Computed values

| Crystal | Symmetry | System | Theory | Remark | Result | expt. |
|---|---|---|---|---|---|---|
| Fe₃CoNi₂ | C2/m, monoclinic | uniaxial strain ε = +1% along [001] | GGA-PBE | - | average volume per atom 11.3 A^3/atom | - |
| AlVO4 | Cmmm | - | MACE-MPA-0+D3(BJ) (machine-learned potential) | - | GH 115.0 GPa; Young's modulus E in the Hill approximation 291.2 GPa; Poisson's ratio (Voigt–Reuss–Hill average) 0.266; polycrystalline longitudinal sound velocity 9.326 km/s; vt (polycrystal) 5.266 km/s; Debye characteristic temperature from elastic data 824.3 K | - |
| delta-GaSe | P63mc | -1.2% biaxial strain in the (0001) plane | HSE06@PBE | - | computed Eg 1.79 eV | GaSe (P63mc): band gap = 3.5 eV (film, 1 layer, 77 K, scanning tunnelling spectroscopy) |
| Sn2SbNbO6 | Amm2 | on the lattice of Pb2SbNbO6 | GGA-PBEsol | - | computed Eg (direct) 1.720 eV | - |
| SiGe | R3̄m, rhombohedral | - | GGA-PBEsol | - | lowest zone-center optical phonon frequency (negative if imaginary) 75.42 cm⁻¹ | - |
| MnFeP₂Te₆ | - | nanosheet | optB86b-vdW | - | density of states within about 0.2 eV of the Fermi energy 0.388 states/eV per atom; spin polarisation of the electronic states near the Fermi level 23.20 %; maximum atom-resolved spin moment 3.849 μB | - |
| In₂B₃As₅ | Fmm2, orthorhombic | at 0.5 GPa | rev-vdW-DF2 | - | c lattice constant 6.948 angstrom; mass per unit volume 5.531 g/cc | - |
| YSeH | P6̄m2, hexagonal | under uniaxial strain of +2.4% in the [112̄0] direction, other dimensions fixed | PET-OMAD-S+D3(BJ) (machine-learned potential) | - | lowest zone-center optical phonon frequency (negative if imaginary) 199.1 cm⁻¹ | - |
| CsLiCrO4 | F-43m | -1.5% biaxial strain in the (111) plane | GGA-PBE | - | unit cell dimension a 8.177 angstrom; mass per unit volume 3.109 g/cc; mean distance to the closest neighbouring atom 1.930 angstrom; shortest O–neighbor distance in the first coordination shell 1.648 angstrom; longest O bond length in the first coordination shell 1.655 angstrom; strain along the (111) plane normal 1.133 % | - |
| AgCoO₂ | R3̄m, rhombohedral | applied [0001]–[112̄0] shear of +4.5% | PET-OMat-S+D3(BJ) (machine-learned potential) | - | lowest zone-center optical phonon frequency (negative if imaginary) 98.27 cm⁻¹ | - |
| RhIrO₄ | Cmmm, orthorhombic | -1% isotropic strain within the (100) plane | GGA-PBE | - | average volume per atom 10.7 A^3/atom | - |
| BaFe2Al9 | P6/mmm | - | BLYP | - | computed Eg 0.00 eV | band gap = 0 eV (hexagonal BaFe2Al9 type, metallic, no gap) |
| 2H-CuGaO2 | P63/mmc | -0.5% biaxial strain in the (0001) plane | GGA-PBE | - | unit cell dimension a 3.007 angstrom; c lattice constant 11.59 angstrom; mass per unit volume 6.049 g/cc; mean distance to the closest neighbouring atom 1.909 angstrom; shortest Cu–neighbor distance in the first coordination shell 1.873 angstrom; longest Cu bond length in the first coordination shell 1.873 angstrom | unstrained CuGaO2 (R-3m): density = 6.034 g/cm³ (X-ray) |
| YSc₂Ga₂N₅ | R3̄m, rhombohedral | - | GGA-PBEsol | - | mass per unit volume 5.837 g/cc; mean distance to the closest neighbouring atom 2.207 angstrom; unit cell dimension a 3.184 angstrom; c lattice constant 37.76 angstrom; average Ga-site bond length (6 nearest neighbors) 2.178 angstrom | - |
| GaAlO₃ | R32, rhombohedral | - | MACE-MPA-0 (machine-learned potential) | - | c44 105.0 GPa; Poisson's ratio (Voigt–Reuss–Hill average) 0.277; polycrystalline longitudinal sound velocity 8.581 km/s; vt (polycrystal) 4.763 km/s; Debye characteristic temperature from elastic data 750.1 K | - |
| HfZrTa₃NbC₆ | Cm, monoclinic | uniaxial strain ε = +1.5% along [001] | r²SCAN | - | average volume per atom 11.7 A^3/atom | - |
| Ba2FeSnO6 | P4/mmm | -0.75% uniaxial strain along [001] | GGA-PBEsol | - | unit cell dimension a 4.061 angstrom; c lattice constant 7.917 angstrom; mass per unit volume 6.935 g/cc; mean distance to the closest neighbouring atom 2.123 angstrom; shortest Sn–neighbor distance in the first coordination shell 2.030 angstrom; longest Sn bond length in the first coordination shell 2.103 angstrom | - |
| LaNdFeO₄ | I4mm, tetragonal | - | SevenNet-0 (machine-learned potential) | - | average volume per atom 14.7 A^3/atom | - |
| WReS₃Te | P2₁/m, monoclinic | - | rVV10 | without LO-TO splitting | top zone-centre optical mode 384 cm⁻¹ | - |
| LuCN | C2/m, monoclinic | - | GGA-PBEsol | - | average volume per atom 12.7 A^3/atom | - |
| CsAlO₂ | Fd3̄m, cubic | +1% isotropic strain within the (001) plane | GGA-PBE | - | average volume per atom 17.5 A^3/atom | unstrained CsAlO2 (Fd-3m): volume = 16.60 Å³/atom (diffraction) |
| InAl₄GaN₆ | P3m1, trigonal | - | DFT-LDA | - | average volume per atom 11.2 A^3/atom | - |
| Cu₃In₅ | Pm, monoclinic | - | PET-OMat-S (machine-learned potential) | - | lowest zone-center optical phonon frequency (negative if imaginary) 31.53 cm⁻¹ | - |
| rock-salt BaTe | - | - | HSE06@PBE | - | computed Eg (direct) 2.718 eV | - |